DFT results

Compound & Symmetry & System & Method & Remark & Result & expt. \\
\hline
YbZn$_{11}$ & I4$_{1}$/amd & neutral Yb on the Zn site (site 2 of 3), cell size N$_{atoms}$ = 24 & r2SCAN & - & average outward breathing displacement of the defect's nearest neighbours 0.153 Å; maximum change in position of a host atom 0.456 Å & - \\
(101) Sc$_{2}$Sb surface & P4/nmm & d$_{slab}$ = 7.3 Å & r2SCAN+SOC & - & calculated band-gap energy 0.00 eV & - \\
RaSr$_{3}$S$_{4}$ & Cmmm & Na at the Sr position (site 1 of 2), 1 in every 12 substituted & DD-PBE0 & doubtful: the moment doesn't fit the electron count, so bands are partly filled on this k-mesh & calculated largest E$_{g}$ near the Fermi energy 3.373 eV; calculated HOMO-LUMO gap 0.000 eV; total spin magnetic moment of the cell 0.750 μB; largest atomic spin magnetic moment 0.131 μB & - \\
ordered ZnSn$_{0.5}$Si$_{0.5}$As$_{2}$ & I-4 & Ge at the Si position, 1 in every 4 substituted & r2SCAN & - & a-axis length 5.749 Å; length of lattice vector c 11.37 Å; ⟨d$_{NN}$⟩ (dopant site, 4-fold coordination) 2.443 Å; change in average atomic volume 0.612 % & - \\
LiIr2AgO6 & R3 & neutral Li vacancy, 40-atom cell & PBEsol & - & average outward breathing displacement of the defect's nearest neighbours 0.077 Å; maximum change in position of a host atom 0.077 Å & - \\
Zr$_{6}$AuSn & Pm-3 & Cd at the Sn position, 1 in every 4 substituted & r2SCAN+D3(BJ) & - & DOS within ~0.4 eV of E$_{F}$ 0.819 states/eV per atom & - \\
(100) Mo$_{4}$Cr$_{3}$ surface & I4/mmm & d$_{slab}$ = 6.0 Å & r2SCAN+rVV10 & - & DOS within ~0.2 eV of E$_{F}$ 1.168 states/eV per atom & - \\
Hf$_{3}$TaS$_{2}$Se$_{6}$ & P2/m & - & HSE06+D3(BJ) & - & ΔH$_{f}$ -1.43 eV atom⁻¹ & - \\
Cu$_{2}$SiS$_{3}$ & Cm & - & evGW0@r2SCAN & - & calculated largest E$_{g}$ near the Fermi energy 1.931 eV; calculated HOMO-LUMO gap 1.931 eV & Cu2SiS3 (Cc): band gap 2.56 eV (powder) \\
TiNb$_{2}$Zn$_{6}$ & P6/mmm & neutral Ti on the Nb site, cell size N$_{atoms}$ = 27 & PBEsol & - & DOS within ~0.4 eV of E$_{F}$ 0.654 states/eV per atom & - \\
Sc$_{2}$NiAs & - & thin (010)-oriented layer, roughly 9 angstroms thick, using the ordered phase's crystallographic axes, outermost nickel atoms replaced by platinum & PBEsol & - & work function φ 4.04 eV & - \\
(010) ordered In$_{0.25}$Al$_{0.75}$Sb surface & Cm & d$_{slab}$ = 8.9 Å & HSE06 & - & valence band maximum below the vacuum level 5.20 eV & - \\
(001) ordered Sr$_{0.8}$Ca$_{0.2}$O surface & I4/m & d$_{slab}$ = 7.6 Å & WC & doubtful: it includes the strain energy of another functional's geometry & E$_{surf}$ 0.70 J/m^2 & - \\
GaAl2N2As & P3m1 & Cd substituting for Al (site 3 of 4), 1 in 16 & r2SCAN+D4 & doubtful & energy of substitution 1.89 eV & - \\
(10-11) Pt$_{2}$PdIn$_{4}$ surface & R-3m & d$_{slab}$ = 3.6 Å & r2SCAN & - & work function φ 4.05 eV & - \\
Cu$_{4}$P$_{3}$Se$_{4}$ & P-1 & S at the P position (site 2 of 3), 1 in every 12 substituted & HSE06 & - & calculated HOMO-LUMO gap 1.063 eV; total spin magnetic moment of the cell 1 μB; largest atomic spin magnetic moment 0.437 μB & - \\